First-principles data

crystal & symmetry & system & method & remark & result & experiment \\
\hline
ZrTi$_2$N$_3$ & Immm & (001) surface plane, 13.9 Å film & GGA-PBE & - & surface formation energy 2.7 J/m^2 & - \\
MnZnBr$_4$ & P2/m & isolated sheet, 2 layers & DFT-LDA & - & net spin moment 0.8 Bohr magnetons per atom & - \\
GaAl$_3$Sb$_2$As$_2$ & Pm & neutral missing aluminum atom (v$_\text{Al}$) (site 3 of 3), 32-atom cell & PBEsol+D3 & doubtful: the moment doesn't fit the electron count, so bands are partly filled on this k-mesh & computed electronic gap between occupied and empty levels 0.000 eV & - \\
Al$_2$Ti & Fm$\bar{3}$m & - & MACE-MPA-0 (machine-learned potential) & - & average volume per atom 19 A^3/atom & Al2Ti (Cmmm): volume 16.09 Å³/atom (diffraction) \\
zinc silicon nitride (ZnSiN$_2$) & P3m1 & neutral missing nitrogen atom (v$_\text{N}$) (next to 1 Si), 36-atom cell, from the pure elements & DFT-LDA & doubtful: it includes the strain energy of another functional's geometry & defect formation energy 3.1 eV & - \\
CuZnS$_4$ & P2$_1$/c & - & GGA-PBE & - & length of lattice vector a 5.895 Å; b-axis lattice constant 5.909 Å; unit-cell parameter c 5.933 Å; volumetric mass density 4.132 g/cc; mean nearest-neighbour distance 2.199 Å; β (conventional cell) 90.09 degrees & - \\
Ti$_2$CuAl & P4/mmm & neutral missing copper atom (v$_\text{Cu}$), 32-atom cell & GGA-PBEsol & - & near-Fermi-level density of states (DOS, window half-width ≈ 0.4 eV) 1.065 states/eV per atom & - \\
As2Sb2SeTeS4 & - & sheet & HSE06@PBE & doubtful & E$_{vac}$ − E$_{VBM}$ 5.6 eV & - \\
ordered Ga$_{0.5}$Al$_{0.5}$As & Pmc2$_1$ & neutral antisite aluminum on the gallium sublattice (Al$_\text{Ga}$), 32-atom cell, from the pure elements & DFT-LDA & doubtful: it includes the strain energy of another functional's geometry & defect formation energy -0.3 eV & - \\
half-Heusler LiInSn & - & lead-for-indium substitution (Pb$_\text{In}$), 1 in 8 & GGA-PBE & - & near-Fermi-level density of states (DOS, window half-width ≈ 0.4 eV) 0.205 states/eV per atom & - \\
Pb$_3$SSe$_2$ & Immm & (010) surface plane, 9.1 Å film & PBE0@PBE & - & EA 3.2 eV & - \\
WMoSe4 & P-6m2 & Bi substituting for Mo, 1 in 4 & PET-OMat-S+D3(BJ) (machine-learned potential) & - & ΔE$_{sub}$ 4.7 eV & - \\
Mg$_3$F$_2$Br$_4$ & I4/mmm & (100) surface plane, 11.6 Å film & GGA-PBEsol & - & E$_{vac}$ − E$_{VBM}$ 7.3 eV & - \\
InGa2As2Bi & P3m1 & (11-20) surface, 4.3 Å film & PET-OMAD-S (machine-learned potential) & - & surface formation energy 0.3 J/m^2 & - \\
cadmium monoxide (CdO) & F$\bar{4}$3m & (110) surface plane, 10.6 Å film & DFT-LDA & - & mean nearest-neighbour distance 2.126 Å; geometric slab thickness excluding atomic radii 8.933 Å; minimum distance between any two atoms 2.059 Å & - \\
titanium(II) selenide (TiSe) & Pnma & neutral antisite titanium on the selenium sublattice (Ti$_\text{Se}$), 32-atom cell & GFN1-xTB (tight binding) & - & near-Fermi-level density of states (DOS, window half-width ≈ 0.4 eV) 3.057 states/eV per atom & - \\
Al2SeS & - & Cd substituting for Al (next to 1 Al and 3 S) in a sheet, 12.5% Cd & DFT-LDA & doubtful & vacuum work function 5.9 eV & - \\
lanthanum yttriate (LaYO$_3$) & P3m1 & - & HSE06@PBE & - & computed min. direct gap 6.224 eV & - \\
InGaNAs & - & (11$\bar{2}$0) thin film, about 7 Å thick (on the ordered crystal's own axes), with Sb for the outermost As & GGA-PBE & - & mean nearest-neighbour distance 2.190 Å; thickness between the outermost atoms 7.475 Å; substituent–host NN distance in the slab 2.776 Å & - \\
α-elemental iron & - & (001) surface plane, 9.8 Å film & GGA-PBEsol & - & near-Fermi-level density of states (DOS, window half-width ≈ 0.2 eV) 1.241 states/eV per atom; degree of spin polarisation around E$_F$ -3.92 %; highest spin moment of any atom 2.867 Bohr magnetons & - \\
yttrium(III) nitride (YN) & P6$_3$/mmc & oxygen-for-nitrogen substitution (O$_\text{N}$), 1 in 24 & r²SCAN & - & length of lattice vector a 4.012 Å; unit-cell parameter c 4.904 Å; average distance from the dopant site to its 5 nearest neighbors 2.405 Å; ΔV/V (per-atom volumes) -0.306 % & - \\
W$_2$MoTe$_2$SSe$_3$ & - & isolated sheet & r²SCAN & - & mixing enthalpy ΔH$_{mix}$ with respect to W$_2$MoS$_3$Se$_3$ and W$_2$MoTe$_3$Se$_3$ in the same 2D structure 3.514 meV/atom & - \\
Ga$_2$GeSiO$_7$ & Cm & (010) surface plane, 4.1 Å film & HSE06@PBE & - & E$_{vac}$ − E$_{VBM}$ 7.5 eV & - \\
TiGeO$_4$ & Pmn2$_1$ & (100) surface plane, 7.3 Å film & GGA-PBE & doubtful: it includes the strain energy of another functional's geometry & surface formation energy 1.7 J/m^2 & - \\
cubic zinc telluride & - & (110) surface plane, 13.1 Å film & PBE0@PBE & - & computed min. direct gap 3.058 eV & bulk ZnTe (F-43m): band gap 2.26 eV (bulk) \\
Ga$_5$AlN$_6$ & P3m1 & cadmium-for-gallium substitution (Cd$_\text{Ga}$) (site 5 of 5), 1 in 20 & SevenNet-0 (machine-learned potential) & - & ΔE$_{sub}$ 3.3 eV & - \\
SnGeSb2Te5 & Cm & - & GGA-PBEsol & - & formation enthalpy -0.1 eV atom⁻¹ & - \\
ordered SnS$_{1.5}$Se$_{0.5}$ & Imm2 & (110) surface plane, 15.7 Å film & PBE+D3(BJ) & doubtful: it includes the strain energy of another functional's geometry & surface formation energy 0.5 J/m^2 & - \\
goethite (HFeO$_2$) & - & neutral missing hydrogen atom (v$_\text{H}$), 32-atom cell & GGA-PBE & - & total magnetization of the cell 1.001 Bohr magnetons; highest spin moment of any atom 3.644 Bohr magnetons & - \\
carbon (C) & Fmmm & isolated sheet, 3 layers & r²SCAN & - & vacuum work function 4.3 eV & C (graphene): work function 4.5 eV (monolayer, undoped) \\
HfZr$_2$N$_3$ & I4/mmm & (110) surface plane, 9.1 Å film & GGA-PBE & - & computed E$_{gap}$ 0.0 eV & - \\
Al$_2$NP & P3m1 & (11$\bar{2}$0) surface plane, 6.9 Å film & GGA-PBEsol & - & mean nearest-neighbour distance 1.969 Å; geometric slab thickness excluding atomic radii 6.375 Å; minimum distance between any two atoms 1.815 Å & - \\